Calculated properties

Ta4Nb3 [P6/mmm], -1.2% biaxial strain in the (0001) plane; DFT (r2SCAN); near-Fermi-level density of states (DOS, window half-width ≈ 0.2 eV) 0.817 states/eV per atom; average in-plane stress (tensile positive) -3.900 GPa
magnesium niobium oxide (MgNb$_2$O$_5$) [Cmcm, No. 63]; DFT (r2SCAN) (remark: without LO-TO splitting); highest-frequency Γ mode without LO–TO splitting 752 cm^-1
ordered Cs$_2$Te$_{0.5}$Se$_{0.5}$ [P4/mmm, No. 123]; PBEsol+D3(BJ)-ATM; cell volume per atom 48.9 Å^3/atom
Ta$_8$Pd intermetallic [I4/mmm, No. 139]; DFT (PBEsol); bulk modulus B$_0$ 212 GPa
AgGaP$_2$Se$_4$S$_2$ [C2, No. 5]; HSE06+D3(BJ); formation energy per atom -0.35 eV/atom
barium zinc oxide (BaZnO$_2$) [P3$_1$21, No. 152], -2.4% uniaxial strain along [0001]; DFT (r2SCAN); cell volume per atom 16.6 Å^3/atom [experiment: unstrained BaZnO2 (P3121): volume = 17.00 Å³/atom (diffraction)]
MgHfPtZn intermetallic [F-43m, No. 216]; optB86b-vdW; bulk modulus B$_0$ 131 GPa
silver mercury aluminum selenide (AgHg$_2$AlSe$_4$) [I-42m, No. 121]; SOGGA; formation energy per atom -0.34 eV/atom
manganese silicide (MnSi$_2$) [P6$_4$22, No. 181]; DFT (PBEsol); near-Fermi-level density of states (DOS, window half-width ≈ 0.2 eV) 0.388 states/eV per atom; spin polarization near E$_F$ 76.47 %; maximum site-projected spin moment 1.063 μ_B
lanthanum yttrium oxide (LaYO$_3$) [R-3, No. 148]; DFT (PBEsol); highest Gamma-point phonon wavenumber of the calculated cell 546.9 cm^-1
Ba$_2$CN$_2$BrCl [Cm, No. 8]; SevenNet-0+D3(BJ) (machine-learned potential); polycrystalline transverse sound velocity 1.481 km s⁻¹; elastic Debye temperature θ$_D$ 168.4 K
Pt$_5$Sn$_2$ intermetallic [P4/mmm, No. 123]; MACE-MPA-0 (machine-learned potential); lowest zone-center optical phonon frequency (negative if imaginary) 55.24 cm^-1
lanthanum palladium phosphide (LaPd$_5$P) [P4/mmm, No. 123]; BEEF-vdW; cell volume per atom 17.9 Å^3/atom
zirconium tantalum aluminum carbide (ZrTa$_3$Al$_2$C$_2$) [P3m1, No. 156]; HISS; calculated energy gap 0.00 eV
lithium silver oxide (LiAgO$_2$) [Pmna, No. 53]; DFT (r2SCAN); calculated E$_g$^dir 1.255 eV
L12 TiAl3 [Pm-3m], +3% shear strain between [110] and [001]; HSEsol; near-Fermi-level density of states (DOS, window half-width ≈ 0.2 eV) 0.489 states/eV per atom; average Fermi velocity 5.784 10⁵ m/s; strain energy 3.480 meV/atom; shear stress 2.590 GPa